DFT results

PBEsol gives a two-dimensional structure of HgGeTe2 (in-plane ε_xx = ε_yy = -1.2%) a computed VBM–CBM gap of 0.00 eV.

PBEsol predicts that orthorhombic CuBiO2 (Immm) has a V/N of 16.3 Å³/atom.

revPBE gives orthorhombic tridymite (silicon(IV) oxide) (C222_1) (remark: doubtful) a hole effective mass m_h* harmonically averaged over directions of 2.401 m0.

As measured, WO3 (P21/c) has a smallest direct gap of 3.5 eV (direct optical gap, photoelectrochemical). PBE predicts that WO3 (Pbca) has a computed lowest direct bandgap of 1.292 eV.

PBE predicts that orthorhombic ScTaO4 (scandium orthotantalate) (Cmmm) (biaxial ε_∥ = -2%, (100) plane) has a computed VBM–CBM gap of 2.61 eV.

Measurements on unstrained LiSi2N3 (Cmc21) find a band gap of 6.4 eV (powder). HSE06@PBE gives orthorhombic LiSi2N3 (Cmc2_1) (strained +2.25% in shear between [100] and [001]) a computed VBM–CBM gap of 6.52 eV.

rigid-ion Morse (force field) predicts that MgZnO2 (C2/m) (at 2.5 GPa) has a V/N of 9.2 Å³/atom.

PBE gives tetragonal LaCuPS (P4/nmm) a DOS within ~0.2 eV of E_F of 0.226 states/eV per atom.

PET-OMat-S (machine-learned potential) predicts that rhombohedral Si3V2CN4 (R-3m) (remark: without LO-TO splitting) has a highest-frequency Γ mode without LO–TO splitting of 750 cm-1.

Experiment gives Si0.5Ge0.5 (alloy, amorphous) an optical gap of 1.43 eV (film, hydrogenated a-Si,Ge:H, about 50 at.% Ge, magnetron sputtered, Tauc plot). PBE gives trigonal SiGe (P3m1) (+2.4% strain applied along the [11-20] axis) (remark: doubtful: the gap is so narrow that the bands may be crossed or inverted) a computed VBM–CBM gap of 0.13 eV.

PBEsol gives trigonal AlGa2SbAs2 (P3m1) a V/N of 24.7 Å³/atom.

r²SCAN gives monoclinic W3Ti2Si4 (C2/m) (same cell size and shape as W3Zr2Si4) a DOS within ~0.2 eV of E_F of 0.537 states/eV per atom.

Stillinger-Weber (force field) predicts that a sheet of W2Se3S (+0.5% biaxial strain in its plane) has an energy relative to the unstrained structure of 0.726 meV atom⁻¹ and an avg. in-plane σ_2D (tension > 0) of 0.752 N/m.

rigid-ion Morse (force field) gives SnGeO4 (Cmmm) (+3% biaxial strain in the (001) plane, other dimensions held) an energy relative to the unstrained structure of 31.05 meV atom⁻¹ and a mean biaxial stress (tension positive) of 14.32 GPa.

PBEsol predicts that tetragonal LaYPt4Ga4 (P4mm) (biaxial ε_∥ = -2%, (001) plane) has a strain component in the direction normal to (001) of 2.618 %.

LDA predicts that a two-dimensional structure of Pb2SSe (remark: doubtful) has a CBM effective mass of 0.12 m0.

PBE gives tetragonal CuSbZr2O6 (P4/mmm) an E_form of -1.97 eV/atom.

PBE+D3(BJ) gives orthorhombic MgSnO2 (Imma) (-1.2% strain applied along the [010] axis) a V/N of 16.3 Å³/atom.

GW (G0W0@PBEsol) gives hexagonal AlB2N3 (P6_3mc) (under biaxial strain of +1% in the (0001) plane, other dimensions fixed) a computed lowest direct bandgap of 6.798 eV.

PBE gives tetragonal AlZrCN (P4/mmm) (biaxial ε_∥ = +0.75%, (001) plane) a computed VBM–CBM gap of 0.00 eV.

PBEsol gives elpasolite Cs2NaBiF6 (Fm-3m) a frequency of the lowest Γ-point optical mode (negative values denote imaginary frequencies) of 46.99 cm-1.

When NiSi (Pnma) is measured, a = 5.182, b = 3.334, c = 5.619 Å (powder X-ray diffraction, on the paper's own axes). When unstrained NiSi (Pnma) is measured, the density is 5.99 g/cm³. PBEsol predicts that B31 nickel monosilicide (biaxial ε_∥ = +0.5%, (001) plane) has a length of lattice vector a of 5.107 Å, a unit-cell parameter b of 3.392 Å, a unit-cell edge length c of 5.477 Å, a density ρ of 6.074 g/cm³, an average nearest-neighbour interatomic distance of 2.268 Å and a shortest Si nearest-neighbour distance of 2.268 Å.

PBEsol gives cubic MgAu (Pm-3m) (same cell size and shape as LiAu) (remark: doubtful) an average nearest-neighbour interatomic distance of 2.647 Å and an average distance from the Mg site to its 8 nearest neighbors of 2.647 Å.

PBEsol predicts that monoclinic SnPtS2Te2 (P2/m) (biaxial ε_∥ = -0.75%, (001) plane) has a V/N of 23.9 Å³/atom.

In the lab, unstrained LaSO (Cmce) shows a band gap of 2.56 eV (powder, diffuse reflectance). HSE06@PBE predicts that LaSO (Cmce) (-0.75% biaxial strain in the (001) plane) has a computed VBM–CBM gap of 2.57 eV.

PBEsol gives monoclinic LiAsSe2 (C2/m) (initial structure: P-1) an E_form of -0.55 eV/atom.

When MgGa2O4 (spinel, Fd-3m) is measured, the density is 5.298 g/cm³ (X-ray density). PBEsol gives inverse spinel magnesium gallium oxide (Imma) a density ρ of 5.328 g/cm³, an average nearest-neighbour interatomic distance of 1.911 Å, a length of lattice vector a of 5.821 Å, a unit-cell parameter b of 5.910 Å, a unit-cell edge length c of 8.253 Å and a closest interatomic contact involving gallium of 1.857 Å.

PBEsol predicts that rhombohedral HfTi4N5 (R-3m) has an E_form of -1.89 eV/atom.

PBE gives hexagonal BiP (bismuth monophosphide) (P-6m2) a DOS within ~0.2 eV of E_F of 0.478 states/eV per atom and a relative energy vs. the R3m polymorph of 210.7 meV atom⁻¹.

As measured, AlAs (F-43m) has a volume of 22.67 Å³/atom (diffraction). PBEsol predicts that wurtzite aluminium arsenide has a V/N of 22.9 Å³/atom.

r²SCAN gives hexagonal dilithium peroxide (biaxial ε_∥ = -0.75%, (0001) plane) a CBM effective mass of 0.89 m0.

HSE06@PBE gives a two-dimensional structure of GaSbBr6 (in-plane ε_xx = ε_yy = +3%) an EA of 4.33 eV.